First-principles data

compound & space group & system & method & remark & result & measured \\
\hline
Cd4Bi2O & I4/mmm & - & r2SCAN meta-GGA & - & lowest optical phonon at the zone centre (negative if imaginary) -34.57 cm⁻¹ & - \\
TiMn$_2$Ga & #225 & - & MACE-MPA-0 (machine-learned potential) & - & lowest optical phonon at the zone centre (negative if imaginary) 202.2 cm⁻¹ & - \\
MgCdZnTe$_3$ & #160 & - & GGA-PBEsol & without LO-TO splitting & highest zone-center phonon frequency 264 cm-1 & - \\
LiNbO3-type MgTiO$_3$ & #161 & - & GGA-PBEsol & - & volume 10.2 Å³/atom & MgTiO3 (R-3): volume 10.25 Å³/atom (diffraction) \\
Zn$_3$S$_2$Te & #119 & - & GGA-PBEsol & without LO-TO splitting & highest zone-center phonon frequency 303 cm-1 & - \\
fluorite-type SrCl$_2$ & - & +2.4% (111) biaxial strain, out-of-plane dimension fixed & GW (G0W0 from LDA) & - & calculated band gap 7.44 eV & unstrained SrCl2 (Fm-3m): band gap 7.5 eV (Cl K and L2) \\
Ir6Zn3ZrAl2 & Immm & -1.5% biaxial strain in the (100) plane & GGA-PBEsol & without LO-TO splitting & highest zone-center phonon frequency 361 cm-1 & - \\
GeO$_2$ & #141 & - & PET-MAD-S 1.6 (machine-learned potential) & - & volume 10.3 Å³/atom & GeO2 (P42/mnm): volume 9.23 Å³/atom (diffraction) \\
Rb$_4$IrO$_4$ & #12 & using the Cs$_4$IrO$_4$ cell parameters & MACE-MPA-0 (machine-learned potential) & without LO-TO splitting & highest zone-center phonon frequency 604 cm-1 & - \\
Mo$_2$CSi & #194 & - & PBEsol+SOC & - & calculated band gap 0.00 eV & - \\
Zr$_2$NbIr$_2$ & #71 & - & DFT-LDA & doubtful: it includes the strain energy of another functional's geometry & formation energy -0.57 eV/atom & - \\
K2CaCdBi2 & P-4m2 & - & GGA-PBEsol & - & volume 35.3 Å³/atom & - \\
1T-TiS$_2$ & - & - & r2SCAN+D3(BJ) & - & lattice constant a 3.403 Å; lattice constant c 5.698 Å; density 3.254 g/cm³; mean distance to the nearest neighbour 2.415 Å; shortest distance from Ti to its first shell of neighbours 2.415 Å; longest distance from Ti to its first shell of neighbours 2.415 Å & a = 3.41, c = 5.702 Å (298 K, powder X-ray diffraction), density 3.242 g/cm³ (CdI2 type, single crystal, measured density) \\
ordered Sr$_{0.5}$Ca$_{0.5}$N$_2$ & #5 & ε_[010] = -1%, uniaxial & MACE-MPA-0 (machine-learned potential) & - & volume 15.3 Å³/atom & - \\
La$_3$Hg$_2$ & #139 & - & r2SCAN meta-GGA & without LO-TO splitting & highest zone-center phonon frequency 90 cm-1 & - \\
GaAl$_4$As$_2$Bi$_3$ & #119 & - & GGA-PBEsol & - & formation energy -0.03 eV/atom & - \\
Rb$_2$Cu$_2$HfS$_4$ & #21 & ε_[001] = +3%, uniaxial & PET-MAD-S 1.6 (machine-learned potential) & - & lowest optical phonon at the zone centre (negative if imaginary) 51.16 cm⁻¹ & - \\
n = 3 Ruddlesden–Popper Sr$_4$Ti$_3$O$_{10}$ & - & (110) biaxial strain, ε = -1.6% & rigid-ion Morse (force field) & - & volume 12.5 Å³/atom & - \\
La4Ge2Br3Cl & Cm & - & rVV10 & - & calculated smallest direct gap 0.364 eV & - \\
half-Heusler LiAlSn & - & - & DFT-LDA & without LO-TO splitting & highest zone-center phonon frequency 287 cm-1 & - \\
Pd$_2$CuAl$_4$ & #123 & - & GGA-PBEsol & - & volume 15.0 Å³/atom & - \\
In$_2$Ga$_2$PSb$_3$ & #8 & 3 GPa & r2SCAN meta-GGA & - & volume 28.0 Å³/atom & - \\
AuF3 & R-3m & - & vdW-DF3-opt1 & - & volume 17.9 Å³/atom & - \\
TiSn & #194 & using the TiGe cell parameters & r2SCAN meta-GGA & - & density of states within about 0.2 eV of the Fermi level 0.503 states/eV per atom; mean Fermi velocity 3.576 10⁵ m/s & - \\
Cs2TeBr3Cl3 & Cm & - & HSE12 & without LO-TO splitting & highest zone-center phonon frequency 266 cm-1 & - \\
YbMn$_2$Sb$_2$ & #164 & - & vdW-DF2 & 4f moments left out & largest spin moment on one atom 3.813 μB & ordered moment 3.6 μB (for Mn, give or take 0.1, by neutron diffraction) \\
RbCsPtC2 & P3m1 & - & GW (G0W0 from r2SCAN) & - & calculated smallest direct gap 1.993 eV & - \\
MgCd5S2Te4 & P3m1 & - & r2SCAN meta-GGA & without LO-TO splitting & highest zone-center phonon frequency 363 cm-1 & - \\
PdCoO$_2$ delafossite & - & ε_[1$\bar{1}$00] = -0.75%, uniaxial & HSE06 hybrid DFT & without LO-TO splitting & highest zone-center phonon frequency 755 cm-1 & unstrained PdCoO2 (delafossite, R-3m): highest zone-centre phonon 730 cm⁻¹ (single crystal) \\
In$_4$PAsSb$_2$ & #38 & - & HSE06 hybrid DFT & - & bulk modulus 52 GPa & - \\
rock-salt InN & #225 & ε_[111] = +0.5%, uniaxial & DFT-LDA & without LO-TO splitting & highest zone-center phonon frequency 288 cm-1 & InN (F-43m): highest zone-centre phonon 457 cm⁻¹ (film, Raman scattering) \\
BaWSe4 & I41/amd & - & GGA-PBEsol & - & volume 34.9 Å³/atom & - \\